Simulation summary

Experiment gives ScAu2In (Fm-3m) a volume of 18.73 Å³/atom (diffraction).
Task: estimate the PBEsol result for L21 ScAu2In.
Answer: V/N 19 Å³ per atom